tetragonal LaOCl / r2SCAN (remark: without LO-TO splitting) / ω_max(Γ): 465 cm^-1
galena (PbS) (Fm-3m), started as rocksalt / PBEsol / isotropic shear modulus μ (Hill approximation): 33.26 GPa / Young's modulus (Voigt–Reuss–Hill average): 84.30 GPa / elastic stiffness constant C11: 149.4 GPa / elastic stiffness constant C12: 15.91 GPa / elastic stiffness constant C44: 20.02 GPa / Hill-averaged Poisson ratio: 0.267 [experiment: shear modulus 33 GPa (cubic, 293 K, polycrystal average from single-crystal data), Young's modulus 84 GPa (cubic, 293 K, polycrystal average from single-crystal data), C11 124 GPa (300 K), C12 28.9 GPa (galena, 298 K), C44 24.8 GPa (cubic), Poisson's ratio 0.28 (rock salt, ultrasonic sound velocity)]
α-GeTe (R3m), -1% uniaxial strain along [1-100] / PBEsol / bulk modulus: 45 GPa [experiment: unstrained GeTe (R3m): bulk modulus 35 GPa (synchrotron powder XRD in a diamond anvil cell)]
ScGaAl2N4 (P4mm) / MACE-MPA-0+D3(BJ) (machine-learned potential) / elastic stiffness constant C44: 173.5 GPa / Hill-averaged Poisson ratio: 0.239 / longitudinal wave speed cL in a polycrystal: 9.124 km s⁻¹ / polycrystalline transverse sound velocity: 5.342 km s⁻¹ / Debye temperature (elastic): 831.5 K
Ti2RuC (P63/mmc) / PBEsol / bulk modulus: 222 GPa
InScN2 (No. 123), shear strain of +3.6% between the [001] and [110] directions / GW (G0W0@PBE) / calculated direct gap Eg,dir: 1.360 eV
rock salt TiC, at 3 GPa / PBEsol / mean free path le of conduction electrons at 300 K: 23.35 nm
AlBNAs (No. 160), (10-10) plane strained biaxially by +1.6% / r2SCAN / strain energy per atom: 7.273 meV per atom / mean biaxial stress (tension positive): 5.824 GPa
GeSiO4 (No. 82) / HSE03 / calculated bandgap energy: 6.40 eV
zinc-blende CdSe (F-43m), +0.8% biaxial strain in the (111) plane / Stillinger-Weber (force field) / strain energy per atom: 1.241 meV per atom / mean biaxial stress (tension positive): 0.888 GPa
2H-SnS2 (No. 164), at 3 GPa / HSE06@PBE / calculated bandgap energy: 1.69 eV [experiment: SnS2 (hexagonal, P-3m1) at ambient pressure: band gap 2.3 eV]
Al2ScN3 (No. 156) / PET-OMAD-S (machine-learned potential) / isotropic shear modulus μ (Hill approximation): 74.43 GPa / Young's modulus (Voigt–Reuss–Hill average): 195.1 GPa / elastic stiffness constant C11: 300.8 GPa / elastic stiffness constant C12: 112.9 GPa / elastic stiffness constant C13: 89.75 GPa / elastic stiffness constant C33: 362.2 GPa
Ga3InSb4 (No. 215) / PBEsol / calculated bandgap energy: 0.00 eV [experiment: Ga0.75In0.25Sb (alloy, F-43m): band gap 0.5 eV (polycrystal, 300 K, electrical and optical)]
zinc blende ZnTe, (001) plane strained biaxially by -2.4% / optB86b-vdW / CBM effective mass: 0.08 mₑ [experiment: unstrained ZnTe (F-43m): electron mass 0.12 m_e (weighted average over directions)]
LaB6 (Pm-3m), at 2.5 GPa / PBEsol / V/N: 9.9 Å³ per atom [experiment: LaB6 (Pm-3m) at ambient pressure: volume 10.26 Å³/atom (diffraction)]
SrCl2 (No. 58) / PBE / V/N: 34.2 Å³ per atom [experiment: SrCl2 (Fm-3m): volume 28.30 Å³/atom (diffraction)]